Simulation summary

In the lab, Cu6PbO8 (murdochite, Fm-3m) at ambient pressure shows a = 9.21 Å and a density of 6.1 g/cm³ (calculated from unit cell, X-ray). With r2SCAN, we obtain for murdochite (Cu6PbO8) (at a pressure of 6 GPa) an a-axis length of 9.127 Å, a theoretical density of 6.260 g/cc, a ⟨dNN⟩ of 1.922 Å and an average nearest-neighbor distance at the 8-coordinate Pb site of 2.278 Å.

As measured, C6H18BGaO (P21/c) has a = 11.531, b = 7.647, c = 12.552 Å (single crystal, 190 K, single-crystal X-ray diffraction, on the paper's own axes). Calculations on C6H18BGaO in P21/c with HSE06+D3 yield an a-axis length of 11.12 Å, a b-axis lattice constant of 7.607 Å, a lattice constant c of 12.22 Å, a theoretical density of 1.339 g/cc, a ⟨dNN⟩ of 1.155 Å and a conventional-cell β of 116.3 °.

With r2SCAN, we obtain for BaPtNiAl5 in Imm2, no. 44 an a-axis length of 4.129 Å, a b-axis lattice constant of 7.202 Å, a lattice constant c of 10.30 Å, a theoretical density of 5.701 g/cc and a ⟨dNN⟩ of 2.541 Å.

With PBEsol, we obtain for Na2ScInCl6 in R3, no. 146 an a-axis length of 7.087 Å, a lattice constant c of 36.44 Å, a theoretical density of 2.631 g/cc, a ⟨dNN⟩ of 2.597 Å, a shortest bond length from Na to its first coordination sphere of 2.710 Å and a maximum distance from Na to its first-shell neighbors of 2.938 Å.

Measurements on unstrained CdTe (F-43m) find a density of 5.86 g/cm³ (300 K). Calculations on rock-salt cadmium telluride in Fm-3m, no. 225 (+0.75% (111) biaxial strain) with r2SCAN yield an a-axis length of 6.100 Å, a theoretical density of 7.025 g/cc, a ⟨dNN⟩ of 3.050 Å, a shortest bond length from Cd to its first coordination sphere of 3.050 Å, a maximum distance from Cd to its first-shell neighbors of 3.050 Å and a perpendicular strain ε⊥ along the (111) normal of -0.758 %.

Calculations on Mn14CrCo in P4/mmm, no. 123 (at a pressure of 16 GPa) with r2SCAN yield an a-axis length of 4.847 Å, a lattice constant c of 6.807 Å, a theoretical density of 9.139 g/cc, a ⟨dNN⟩ of 2.407 Å, a shortest bond length from Cr to its first coordination sphere of 2.423 Å and a maximum distance from Cr to its first-shell neighbors of 2.430 Å.

With PBEsol, we obtain for Ag3VSe4 in P-43m, no. 215 an a-axis length of 6.040 Å, a theoretical density of 5.204 g/cc and a ⟨dNN⟩ of 2.446 Å.

Calculations on Nb2MoIr3Co6 in Pmmm, no. 47 (-1.2% (001) biaxial strain) with PBEsol yield an a-axis length of 3.644 Å, a b-axis lattice constant of 3.650 Å, a lattice constant c of 11.18 Å, a theoretical density of 13.53 g/cc, a ⟨dNN⟩ of 2.555 Å and a shortest bond length from Nb to its first coordination sphere of 2.520 Å.